[DD-RSH-CAM] α-MgH2: calculated E_gap = 6.11 eV
[DFT (r2SCAN)] La9Cu4Pd5O18 [P4/mmm, no. 123]: calculated E_gap = 0.00 eV
[hybrid DFT (HSE06)] Sr3LuBi3 [P213, no. 198]: calculated E_gap = 0.96 eV
[hybrid DFT (HSE06)] Ba2TiSi2O8 [P4bm]: calculated E_gap = 5.85 eV
[G0W0 with spin-orbit coupling] InAs [Pbam, no. 55]: calculated E_gap = 0.34 eV; vs observed: InAs (cubic, F-43m): band gap = 0.36 eV (300 K)
[hybrid DFT (HSE06)] GeSi2O6 [C2, no. 5]: calculated E_gap = 6.81 eV
[G0W0 with spin-orbit coupling] RbSbTeO6 [Imma]: calculated E_gap = 3.60 eV
[DFT (r2SCAN)] TiTa2W [Fm-3m, no. 225]: calculated E_gap = 0.00 eV
[hybrid DFT (HSE06)] TlBiO3 [R3c]: calculated E_gap = 2.75 eV
[hybrid DFT (HSE06)] Ga2Al4Sb3As3 [I-42d]: calculated E_gap = 1.67 eV
[DFT (r2SCAN)] Sr7LaPt2 [C2/m]: calculated E_gap = 0.00 eV
[DFT (r2SCAN)] InTaO4 [I41md]: calculated E_gap = 3.30 eV
[hybrid DFT (HSE06)] MgSi2B2O8 [Pnma, no. 62]: calculated E_gap = 7.62 eV
[r²SCAN+U] Ba10HgPtV6O24 [P-3, no. 147]: calculated E_gap = 1.73 eV
[hybrid DFT (HSE06)] RuOs2Al2Ge3 [P-4n2, no. 118]: calculated E_gap = 1.08 eV
[hybrid DFT (HSE06)] Na2Mo2O7 [Cmce]: calculated E_gap = 4.58 eV
[hybrid DFT (HSE06)] OsMo2Te4 [P-1, no. 2]: calculated E_gap = 0.66 eV
[hybrid DFT (HSE06)] La2MgO4 [Pbcm]: calculated E_gap = 5.08 eV
[DFT (r2SCAN)] AlN [P3m1, no. 156], spin polarization neglected: calculated E_gap = 4.49 eV; vs observed: AlN (phase not stated): band gap = 6.0 eV (gate dielectric)
[DFT (r2SCAN)] RbCu3O2 [P-3m1, no. 164]: calculated E_gap = 1.62 eV
[DFT (r2SCAN)] Rh2Ir [I41/amd]: calculated E_gap = 0.00 eV
[hybrid DFT (HSE06)] Ba2InVO6 [P4mm]: calculated E_gap = 3.32 eV
[hybrid DFT (HSE06)] ZrTeSe2 [Pm, no. 6]: calculated E_gap = 0.69 eV
[hybrid DFT (HSE06)] ZnBe31O32 [P-4m2, no. 115]: calculated E_gap = 8.45 eV
[hybrid DFT (HSE06)] Mg3H4O [R-3m, no. 166]: calculated E_gap = 5.61 eV
[r²SCAN+U] MnV2O6 [Pbcn]: calculated E_gap = 1.32 eV; vs observed: MnV2O6 (C2/m): band gap = 1.31 eV (powder, diffuse reflectance)
[G0W0 with spin-orbit coupling] NbOCl [R3m, no. 160]: calculated E_gap = 1.17 eV
[r²SCAN+U] BaNiO3 [P63cm, no. 185]: calculated E_gap = 1.98 eV
[vdW-DF3-opt2] Y2NbC2 [P-3m1, no. 164]: calculated E_gap = 0.00 eV
[hybrid DFT (HSE06)] FeN [Fm-3m, no. 225]: calculated E_gap = 0.69 eV
[hybrid DFT (HSE06)] SrIr2O4 [Pnma]: calculated E_gap = 2.50 eV
[GW (G0W0@r²SCAN)] MgZnO2 [I41/amd, no. 141], start: r²SCAN: calculated E_gap = 4.46 eV; vs observed: Mg0.5Zn0.5O (alloy): band gap = 4.5 eV (film)